DFT results

NbTi2Mo5 [I4/mmm] by PET-OMAD-S (machine-learned potential) -> volume 15.5 Å³ per atom
Al4P3N [Pm-3m] by DFT (PBEsol) -> volume 14.3 Å³ per atom
LaLuY2O6 [#6] by SevenNet-l3i5 (machine-learned potential) -> volume 14.3 Å³ per atom
SO2 [#1], at 0.5 GPa by PET-MAD-S 1.6+D3(BJ) (machine-learned potential) -> volume 17.3 Å³ per atom; vs observed: SO2 (Aea2) at ambient pressure: volume = 18.45 Å³/atom (143 K, diffraction)